Calculated properties

Formula  Symmetry  System  measured  Method  Theoretical band gap [eV]
Pd7Al  I4/mmm  +1.6% biaxial strain in the (001) plane, other dimensions held  -  DFT-r2SCAN  0.00
Cu2CoS3  Pmmn  +1% uniaxial strain along [001]  -  PBEsol+DMFT  0.00
LaAu4Ga3  P4/mmm  -  -  HISS  0.00
Pb4CdS5  I4/mmm  -  -  DFT-PBEsol  0.39
PtAlIn  P4/nmm  +2.25% uniaxial strain along [100]  -  DFT-PBEsol  0.00
Ba2ZnO3  Immm  -1% uniaxial strain along [100]  -  GW (G0W0@HSE06)  2.37
Zn4Cd6SeSTe8  P1  +0.5% biaxial strain in the (001) plane  -  DFT-PBEsol  0.71
rocksalt KBr  Fm-3m  -3% uniaxial strain along [111]  unstrained KBr (Fm-3m): band gap 7.5 eV  GW (G0W0@r2SCAN)  7.31
NaCrSe2  P-3m1  at 3 GPa  -  DFT-r2SCAN  1.12
HfZrTa4Mo2C6  Pm  -  -  r2SCAN+SOC  0.00
Sn2Ge5Se7  R-3m  +3% biaxial strain in the (0001) plane  -  DFT-r2SCAN  0.00
C14H16Cl2N2O6  P-1  at 4 GPa  -  B1WC  2.43
In2MnZnF6  Fm-3m  -1% uniaxial strain along [110]  -  DFT-HSE06  3.66
Pb2SnTiO6  Fm-3m  +2.25% biaxial strain in the (001) plane, other dimensions held  -  DFT-PBEsol  2.29
Cs2FeF6  P-3m1  spins alternating (10-11) planes  -  TM  0.45
W2B  I4/mcm  +5.4% shear strain between [001] and [100]  unstrained W2B (I4/mcm): band gap 0 eV (a metal, no gap)  DFT-HSE06  0.00